Calculated properties

PBE predicts that rhombohedral CuGaPCl (R3m, no. 160) has a lattice constant a of 3.875 Å, a lattice constant c of 19.38 Å, a density of 3.947 g/cm³, a mean distance to the nearest neighbour of 2.304 Å and a shortest distance between two atoms of 2.201 Å.
PBEsol predicts that rhombohedral SrZrO2 (R3m, no. 160) has a lattice constant a of 3.629 Å, a lattice constant c of 19.68 Å, a density of 4.681 g/cm³, a mean distance to the nearest neighbour of 2.130 Å and a shortest distance between two atoms of 1.998 Å.
r2SCAN gives orthorhombic LaAlO3 (Imma, no. 74) a lattice constant a of 5.355 Å, a lattice constant b of 7.565 Å and a lattice constant c of 5.370 Å.
PBEsol gives monoclinic Au5CuSn6 (C2/m, no. 12) a lattice constant a of 13.18 Å, a lattice constant b of 4.324 Å and a lattice constant c of 9.196 Å.
PBEsol gives cubic Ti2MnCo (Fm-3m, no. 225) a lattice constant a of 5.852 Å.
PBEsol predicts that tetragonal Ni3AuIn2 (I4mm, no. 107) has a lattice constant a of 3.870 Å, a lattice constant c of 12.45 Å, a density of 10.73 g/cm³, a mean distance to the nearest neighbour of 2.519 Å and a shortest distance between two atoms of 2.421 Å.
PBEsol gives hexagonal NbMo3N4 (P-6m2, no. 187) a lattice constant a of 2.857 Å and a lattice constant c of 11.34 Å.
LDA gives Ge5Si2C (P3m1) a lattice constant a of 3.755 Å, a lattice constant c of 12.36 Å, a density of 4.746 g/cm³, a mean distance to the nearest neighbour of 2.216 Å and a shortest distance between two atoms of 1.878 Å.
PBE+D3(BJ) gives an I-on-Se substitution (next to 3 Hf) in hexagonal TaHfSe4 (P-6m2, no. 187) (substituted fraction x = 1/16) a lattice constant a of 3.531 Å, a lattice constant c of 12.86 Å, a mean distance from the doped site to its 3 nearest neighbours of 2.923 Å and a change in volume per atom of 1.868 %.
PBEsol predicts that rhombohedral TaHgS2 (R-3m, no. 166) has a lattice constant a of 3.293 Å, a lattice constant c of 26.42 Å, a density of 8.947 g/cm³, a mean distance to the nearest neighbour of 2.667 Å and a shortest distance between two atoms of 2.459 Å.
PBE gives a Sn-on-Sb substitution in tetragonal Al3As2Sb (I-4m2, no. 119) (substituted fraction x = 1/5) a lattice constant a of 4.144 Å, a lattice constant c of 17.93 Å, a mean distance from the doped site to its 4 nearest neighbours of 2.638 Å and a change in volume per atom of 0.170 %.
r2SCAN+D3(BJ) predicts that trigonal Mo4S3Se5 (P3m1, no. 156) has a lattice constant a of 3.250 Å and a lattice constant c of 25.50 Å.
r2SCAN predicts that Ta3Nb4VN8 (Cm) has a lattice constant a of 16.23 Å, a lattice constant b of 2.927 Å, a lattice constant c of 7.626 Å, a density of 10.58 g/cm³, a mean distance to the nearest neighbour of 2.187 Å and a β of the conventional cell of 111.0 °.
r2SCAN gives tetragonal PbSrSn2O6 (P4/mmm, no. 123) a lattice constant a of 4.074 Å, a lattice constant c of 8.148 Å, a density of 7.714 g/cm³, a mean distance to the nearest neighbour of 2.203 Å and a mean distance from Pb to its 12 nearest neighbours of 2.896 Å.
r2SCAN predicts that Zn substituting for Al (next to 3 Al and 11 Li) in Li5Al4 (C2/m) (1 in 32) has a lattice constant a of 7.707 Å, a lattice constant b of 4.442 Å, a lattice constant c of 8.382 Å, a mean distance from the doped site to its 14 nearest neighbours of 2.897 Å and a change in volume per atom of -0.421 %.
rev-vdW-DF2 predicts that a Br-on-Te substitution (next to 3 W) in hexagonal WMoTe4 (P-6m2, no. 187) (dopant: Br, 6.25%) has a lattice constant a of 3.511 Å, a lattice constant c of 14.17 Å, a mean distance from the doped site to its 3 nearest neighbours of 2.636 Å and a change in volume per atom of -0.820 %.
PBEsol predicts that Cd substituting for Ag in LiAgTa2O6 (R3) (1 in 4) has a lattice constant a of 5.357 Å, a lattice constant c of 13.84 Å, a mean distance from the doped site to its 3 nearest neighbours of 2.208 Å and a change in volume per atom of 0.365 %.
PBE predicts that orthorhombic WMoSi4 (Pmmn, no. 59) has a lattice constant a of 3.224 Å, a lattice constant b of 7.868 Å and a lattice constant c of 6.451 Å.
LDA predicts that wurtzite AlP has a lattice constant a of 3.837 Å and a lattice constant c of 6.303 Å.
PBEsol gives a Si-on-As substitution in tetragonal AuCu2AsS4 (P-42m, no. 111) (substituted fraction x = 1/4) a lattice constant a of 5.388 Å, a lattice constant c of 5.194 Å, a mean distance from the doped site to its 4 nearest neighbours of 2.171 Å and a change in volume per atom of -1.600 %.
r2SCAN predicts that a Ge-on-Al substitution (next to 5 Al and 1 As) in rhombohedral Al6As (R-3m, no. 166) (dopant: Ge, 2.08%) has a lattice constant a of 8.221 Å, a lattice constant c of 17.83 Å, a mean distance from the doped site to its 6 nearest neighbours of 2.599 Å and a change in volume per atom of -0.102 %.
PBEsol predicts that Ga substituting for Si (next to 2 Co and 2 Ni) in Co3NiSi8 (P-1) (1 in 24) has a lattice constant a of 3.773 Å, a lattice constant b of 6.522 Å, a lattice constant c of 6.538 Å, a mean distance from the doped site to its 4 nearest neighbours of 2.376 Å and a change in volume per atom of 0.678 %.
PBEsol predicts that B2 NiAl (Pm-3m, no. 221) has a lattice constant a of 2.863 Å, a density of 6.065 g/cm³, a mean distance to the nearest neighbour of 2.479 Å and a shortest distance between two atoms of 2.479 Å. As measured, NiAl (Pm-3m) has a = 2.887 Å (298 K) and a density of 5.9 g/cm³ (B2, approximate).
PBEsol gives trigonal CaZn2AsSb (P3m1, no. 156) a lattice constant a of 4.270 Å and a lattice constant c of 7.150 Å.
r2SCAN+D3(BJ) gives S substituting for Te in ZrPtSe3Te (P3m1) (1 in 4) a lattice constant a of 3.782 Å, a lattice constant c of 11.77 Å, a mean distance from the doped site to its 3 nearest neighbours of 2.403 Å and a change in volume per atom of -1.841 %.
PBEsol gives trigonal AuInTe2 (P3m1, no. 156) a lattice constant a of 4.542 Å, a lattice constant c of 7.356 Å, a density of 7.165 g/cm³, a mean distance to the nearest neighbour of 2.749 Å and a shortest distance between two atoms of 2.658 Å.
r2SCAN gives hexagonal NbPb2 (P6222, no. 180) a lattice constant a of 5.618 Å and a lattice constant c of 7.624 Å.
PBEsol gives an In-on-Ge substitution in tetragonal GeO2 (substituted fraction x = 1/8) a lattice constant a of 4.502 Å, a lattice constant c of 2.932 Å, a mean distance from the doped site to its 6 nearest neighbours of 2.077 Å and a change in volume per atom of 5.070 %.
PBE gives monoclinic GeSi2N4 (Cc, no. 9) a lattice constant a of 6.577 Å, a lattice constant b of 9.393 Å, a lattice constant c of 5.722 Å and a β of the conventional cell of 125.0 °.
PBEsol gives Zr3TiO8 (I-42m) a lattice constant a of 5.025 Å, a lattice constant c of 10.38 Å, a density of 5.694 g/cm³, a mean distance to the nearest neighbour of 1.980 Å and a mean distance from Zr to its 4 nearest neighbours of 2.097 Å.
PBEsol gives Zn substituting for Al in Cr2AlB2 (Cmmm) (1 in 5) a lattice constant a of 2.905 Å, a lattice constant b of 10.97 Å, a lattice constant c of 2.904 Å, a mean distance from the doped site to its 2 nearest neighbours of 2.261 Å and a change in volume per atom of 0.145 %.
PBEsol gives FeB-type TiSi (Pnma) a lattice constant a of 6.455 Å, a lattice constant b of 3.621 Å and a lattice constant c of 4.963 Å. Experimentally, TiSi (Pnma) has a = 6.55, b = 3.64, c = 4.99 Å (published cell of synthetic TiSi, on the paper's own axes).